Simulation summary

V2InYO8 (I-4, #82); PBEsol; average volume per atom 11 Å³/atom
In3P2As (P3m1, #156); SevenNet-l3i5 (machine-learned potential); B_0 55 GPa
InAlAsSb (R3m); LDA (remark: doubtful: the gap is so narrow that the bands may be crossed or inverted); theoretical bandgap energy 0.1 eV
gamma-In2S3 (P-3m1); LDA; C33 40.76 GPa; C44 10.48 GPa; Poisson's ratio (Hill) 0.283
3C-carborundum (F-43m, #216); optB88-vdW; average volume per atom 10 Å³/atom [lab value: volume = 10.35 Å³/atom (diffraction)]
Zr4CN3 (Pm-3m, #221); LDA; electronic density of states near the Fermi level (within about 0.2 eV) 0.299 states/eV per atom
SnVSe4, isolated sheet, +0.75% equibiaxial in-plane strain; PBE; average nearest-neighbor distance 2.563 Å; distance between the outermost atomic planes 3.108 Å; minimum first-shell coordination distance d_min of Se 2.511 Å; largest Se–ligand distance in the first coordination shell 2.762 Å
FeScCl6, isolated sheet, +2% equibiaxial in-plane strain; HSE06; net spin moment 0.6 Bohr magnetons per atom
MAX-phase GaTa2C; PBEsol; average volume per atom 14 Å³/atom
Zn5S3Se2 (R3m); PBEsol; average volume per atom 20 Å³/atom
ordered InP0.5As0.25Sb0.25 (R3m, #160); GFN1-xTB (tight binding); average volume per atom 29 Å³/atom
Ti2SrPbO6 (P4mm, #99); PBEsol (remark: doubtful); CBM effective mass 0.69 m_0